Within HSE06, Sr2CoO3Cl (P21/m) is found to have a maximum absolute local magnetic moment on Co (atomic-sphere integration) of 2.88 μ_B and a maximum absolute local magnetic moment on O (atomic-sphere integration) of 0.26 μ_B. In the lab, Sr2CoO3Cl (P4/nmm) shows an ordered moment of 2.82 μB (for Co, at 3 K, by neutron diffraction, on a powder).
Rb3TlRu2O8 (No. 164) was studied in HSE06, where its maximum absolute local magnetic moment on Ru (atomic-sphere integration) equals 0.82 μ_B and its maximum absolute local magnetic moment on O (atomic-sphere integration) equals 0.17 μ_B.
Within HSE06, AlVAsO6 (No. 102) is found to have a maximum absolute local magnetic moment on V (atomic-sphere integration) of 0.81 μ_B.
Within HSE06, Mg3Ni5O8 (No. 166) is found to have a maximum absolute local magnetic moment on Ni (atomic-sphere integration) of 1.71 μ_B and a maximum absolute local magnetic moment on O (atomic-sphere integration) of 0.13 μ_B.
Cd6RhO8 (No. 225) was studied in HSE06, where its maximum absolute local magnetic moment on Rh (atomic-sphere integration) equals 0.64 μ_B.
SrCaV2O6 (No. 26) was studied in HSE06, where its maximum absolute local magnetic moment on V (atomic-sphere integration) equals 0.76 μ_B.
Rb3LiPtO4 (C2/c) was studied in HSE06, where its maximum absolute local magnetic moment on Pt (atomic-sphere integration) equals 0.73 μ_B and its maximum absolute local magnetic moment on O (atomic-sphere integration) equals 0.35 μ_B.
double perovskite Ba2CoReO6 was studied in HSE06, where its maximum absolute local magnetic moment on Co (atomic-sphere integration) equals 2.65 μ_B and its maximum absolute local magnetic moment on Re (atomic-sphere integration) equals 0.43 μ_B.
Within HSE06, Cu3Co9O16 (No. 160) is found to have a maximum absolute local magnetic moment on Co (atomic-sphere integration) of 2.52 μ_B, a maximum absolute local magnetic moment on Cu (atomic-sphere integration) of 1.05 μ_B and a maximum absolute local magnetic moment on O (atomic-sphere integration) of 0.19 μ_B.
Rb(O2)F2 (No. 2) was studied in HSE06, where its maximum absolute local magnetic moment on O (atomic-sphere integration) equals 0.32 μ_B.
Within HSE06, LiAg5F8 (No. 5) is found to have a maximum absolute local magnetic moment on Ag (atomic-sphere integration) of 0.57 μ_B and a maximum absolute local magnetic moment on F (atomic-sphere integration) of 0.11 μ_B.
Within HSE06, Tl2CuVCl6 (No. 164) is found to have a maximum absolute local magnetic moment on V (atomic-sphere integration) of 1.77 μ_B.
YbGe2VO7 (P1) was studied in HSE06, where its maximum absolute local magnetic moment on V (atomic-sphere integration) equals 1.52 μ_B and its maximum absolute local magnetic moment on Yb (atomic-sphere integration) equals 0.98 μ_B.
Within HSE06, FeTiAsO6 (No. 163) is found to have a maximum absolute local magnetic moment on Fe (atomic-sphere integration) of 4.14 μ_B.
Within HSE06, SrV(BO3)2 (No. 2) is found to have a maximum absolute local magnetic moment on V (atomic-sphere integration) of 0.80 μ_B.
Within HSE06, SrY(BO3)2 (No. 148) is found to have a maximum absolute local magnetic moment on O (atomic-sphere integration) of 0.12 μ_B.
Cr3V(PO4)6 (No. 1) was studied in HSE06, where its maximum absolute local magnetic moment on Cr (atomic-sphere integration) equals 1.71 μ_B.
Within HSE06, RbNiCr2O8 (No. 147) is found to have a maximum absolute local magnetic moment on Ni (atomic-sphere integration) of 0.92 μ_B.
C10H14CuN2O6Se (No. 2) was studied in HSE06, where its maximum absolute local magnetic moment on Cu (atomic-sphere integration) equals 0.74 μ_B.
Within HSE06, Rb3CuNi2F9 (No. 12) is found to have a maximum absolute local magnetic moment on Ni (atomic-sphere integration) of 1.74 μ_B and a maximum absolute local magnetic moment on Cu (atomic-sphere integration) of 0.82 μ_B.
PaUO4 (No. 141) was studied in HSE06, where its maximum absolute local magnetic moment on U (atomic-sphere integration) equals 1.87 μ_B and its maximum absolute local magnetic moment on Pa (atomic-sphere integration) equals 0.66 μ_B.
Within HSE06, Cs2MoF7 (No. 15) is found to have a maximum absolute local magnetic moment on Mo (atomic-sphere integration) of 0.55 μ_B.
Ba3ZnP3 (Cmce) was studied in HSE06, where its maximum absolute local magnetic moment on P (atomic-sphere integration) equals 0.19 μ_B.
Within HSE06, Rh2O3(II)-type Fe2O3 is found to have a maximum absolute local magnetic moment on Fe (atomic-sphere integration) of 3.96 μ_B. In the lab, Fe2O3 (α, R-3c) shows an ordered moment of 4.9 μB (for Fe, 4.2 K).